Calculated properties

| formula | symmetry | method | atomic volume [A^3/atom] | lab value |
|---|---|---|---|---|
| AlB3N4 | P-43m | GGA-PBE | 7 | - |
| Tl$_{2}$WCl$_{6}$ | No. 225 | PET-OMAD-S (machine-learned potential) | 25 | - |
| NiFe | Cccm | GGA-PBE | 11 | NiFe (P4/mmm): volume 11.49 Å³/atom (diffraction) |
| TaNbC2 | C2/m | PET-OMAD-S (machine-learned potential) | 11 | - |
| InGa$_{5}$N$_{6}$ | No. 157 | PET-MAD-S 1.6+D3(BJ) (machine-learned potential) | 12 | - |
| ZrMoN2 | P-6m2 | PET-OMat-S (machine-learned potential) | 11 | - |
| TaNbS$_{8}$ | No. 89 | GGA-PBEsol | 18 | - |
| B2 NiMn | No. 221 | GGA-PBEsol | 12 | volume 13.23 Å³/atom (diffraction) |
| RbAlO2 | Fd-3m | GGA-PBEsol | 16 | volume 15.47 Å³/atom (diffraction) |
| CdZn$_{2}$S$_{2}$Se | No. 119 | GGA-PBEsol | 22 | - |
| WNbGeSi$_{3}$ | No. 6 | optB88-vdW | 15 | - |
| VFeCoAl | F-43m | SevenNet-l3i5 (machine-learned potential) | 12 | - |